First-principles data

According to r2SCAN+rVV10, LaN$_3$Rb$_2$Te$_2$ (space group P$\bar{3}$m1, No. 164) has a volume of 32.2 Å³/atom.

At the r²SCAN level, BaPbWO5 (space group C2/m) shows a volume of 17.6 Å³/atom.

According to r2SCAN+D4, Cl$_4$O$_3$SSe (space group P3, No. 143) has a volume of 26.2 Å³/atom.

At the r2SCAN+rVV10 level, CsGaS$_2$-mC16 shows a volume of 30.2 Å³/atom. As measured, it has a volume of 30.83 Å³/atom (diffraction).

At the r2SCAN+rVV10 level, Mg$_4$O$_{18}$S$_5$ (space group P$\bar{1}$, No. 2) shows a volume of 11.4 Å³/atom.

According to r²SCAN, Ir$_2$Si$_2$Sr (space group I4/mmm, No. 139) has a volume of 17.8 Å³/atom.

At the r²SCAN level, MnO$_4$Tc (space group Cmmm, No. 65) shows a volume of 10.1 Å³/atom.

At the r2SCAN+U level, Be$_2$GeLa$_2$O$_7$ (space group P$\bar{4}$2$_1$m, No. 113) (nonmagnetic calculation) shows a volume of 12.2 Å³/atom. In the lab, Be2GeLa2O7 (P-421m) shows a volume of 12.26 Å³/atom (diffraction).